DFT results

| formula | space group | case | method | remark | result | experiment |
|---|---|---|---|---|---|---|
| MoNi3 | R-3m | - | HSE06 | doubtful: the cell isn't fully relaxed | softest optical mode frequency at q = 0 (negative if unstable) -62.73 cm-1 | - |
| Na2In2S3Se | C2 | on the lattice of Ag2In2S3Se | r2SCANh | - | computed bandgap energy 3.23 eV | unstrained NaInS1.5Se0.5 (alloy, R-3m): band gap = 2.89 eV (optical reflectance) |
| Si3CGe2 | I-4m2 | uniaxially strained by -2.4% along [110] | r2SCAN | - | atomic volume 16.9 Å^3/atom | - |
| SrOCl | C2/m | - | HSE06+D3 | - | softest optical mode frequency at q = 0 (negative if unstable) 86.75 cm-1 | - |
| KPtO6I | P312 | +0.75% biaxial strain in the (11-20) plane | rev-vdW-DF2 | - | computed smallest direct gap 2.168 eV | - |
| CuIn3As2Se2 | P-4m2 | - | PBEsol | - | isotropic shear modulus μ (Hill approximation) 23.63 GPa; isotropic Young's modulus in the Voigt–Reuss–Hill (VRH) scheme 62.50 GPa; c11 98.69 GPa; c12 30.91 GPa; c13 48.29 GPa; c33 75.49 GPa | - |
| V2Ru | I4/mmm | - | r2SCAN | - | formation energy -0.38 eV/atom | - |
| CaSn2Sb | P4/mmm | (001)-plane biaxial strain: -4.5% | r2SCAN | - | D(E) averaged from about 0.2 eV below to about 0.2 eV above E_F 0.458 states/eV per atom; avg. in-plane stress (+ = tension) -2.943 GPa | - |
| HfTiNiSi3 | Amm2 | - | PBEsol | - | D(E) averaged from about 0.2 eV below to about 0.2 eV above E_F 0.722 states/eV per atom; isotropic shear modulus μ (Hill approximation) 58.73 GPa; isotropic Young's modulus in the Voigt–Reuss–Hill (VRH) scheme 154.9 GPa; polycrystalline Poisson's ratio ν (Hill average) 0.319; aggregate compressional wave velocity V_P 5.610 km s⁻¹; v_t (polycrystal) 2.893 km s⁻¹ | - |
| YCu3AgZn2 | Fmm2 | - | AM05 | doubtful: it includes the strain energy of another functional's geometry | formation energy referenced to the I4/mmm phases of YCu4Zn2 and YAg4Zn2 19.14 meV atom⁻¹ | - |
| ScTi3 | Cmcm | - | mBEEF | - | D(E) averaged from about 0.2 eV below to about 0.2 eV above E_F 0.815 states/eV per atom | - |
| TaSi2 | P4/nmm | on the lattice of TaGe2 | r2SCAN | - | D(E) averaged from about 0.2 eV below to about 0.2 eV above E_F 0.404 states/eV per atom; ħω_p (directional average) 4.098 eV; in-plane Drude plasma frequency 4.470 eV; Drude ħω_p (c-axis component) 3.228 eV; orientation-averaged ρλ product 15.45 10⁻¹⁶ Ω m²; basal-plane ρλ 13.41 10⁻¹⁶ Ω m² | unstrained TaSi2 (P6222): plasma energy = 2.7 eV (optical), plasma energy = 3.45 eV (optical), plasma energy = 2.6 eV (optical) |
| Co3Ni2 | C2/m | - | r2SCAN | - | formation energy -0.02 eV/atom | - |
| BaAuGe3 | I4mm | on the lattice of BaIrGe3 | PBEsol | - | out-of-plane (c-axis) ρλ product 65.12 10⁻¹⁶ Ω m² | - |
| CoPtNi2N | P4/mmm | - | vdW-DF-cx | not the ground state | D(E) averaged from about 0.4 eV below to about 0.4 eV above E_F 1.432 states/eV per atom; maximum site-projected spin moment 1.231 μB | - |
| Ba2Sr2SSe3 | Pmmm | - | PBEsol | - | formation energy -2.07 eV/atom | - |
| δ-AuSn | P63/mmc | - | PBEsol | - | B_0 90 GPa | - |
| Ti2Zn | P-62m | - | PET-OMat-S (machine-learned potential) | doubtful: the cell is unstable against strain in DFT | B_0 98 GPa | - |
| Ba4GeP | P4/mmm | - | HSE06 | - | c33 55.94 GPa; c44 7.93 GPa; polycrystalline Poisson's ratio ν (Hill average) 0.299; aggregate compressional wave velocity V_P 3.123 km s⁻¹; v_t (polycrystal) 1.671 km s⁻¹; Debye temperature from elastic constants 161.9 K | - |
| Ti3RhNi2 | P4/mmm | - | r2SCAN | - | atomic volume 13.8 Å^3/atom | - |
| Sr2PbS3 | P-3m1 | - | HSE06 | - | computed smallest direct gap 2.783 eV | - |
| TiVCo2Sb2 | P-4m2 | - | r2SCAN+rVV10 | - | formation energy -0.43 eV/atom | - |
| Ir5Ni | P4/mmm | +1% biaxial strain in the (110) plane | SevenNet-0 (machine-learned potential) | - | atomic volume 14.0 Å^3/atom | - |
| LuScIn2N4 | P2/m | - | HSE06 | - | computed smallest direct gap 3.173 eV | - |
| Ta2GaC | R-3m | - | vdW-DF-cx | doubtful: it includes the strain energy of another functional's geometry | formation energy -0.49 eV/atom | - |
| MgHgSn2P4 | I-4 | - | vdW-DF-cx | without LO-TO splitting | highest-frequency Γ mode without LO–TO splitting 370 cm-1 | - |
| KInSTe | Cc | - | MACE-MPA-0 (machine-learned potential) | - | B_0 20 GPa | - |
| Si3GeSn2 | P3m1 | - | GFN1-xTB (tight binding) | - | atomic volume 25.7 Å^3/atom | - |
| CoTeI | Pmmn | at 1 GPa | HSE06 | - | D(E) averaged from about 0.2 eV below to about 0.2 eV above E_F 0.203 states/eV per atom | - |
| InGaAl2N4 | R-3m | (0001)-plane biaxial strain: -1% | vdW-DF3-opt1 | - | computed bandgap energy 2.10 eV | - |
| LuRhH6 | R-3m | - | LDA | - | formation energy -0.51 eV/atom | - |
| RbAu2PSe4 | I222 | at 1.5 GPa | GW (G0W0@r2SCAN) | - | computed smallest direct gap 2.066 eV | - |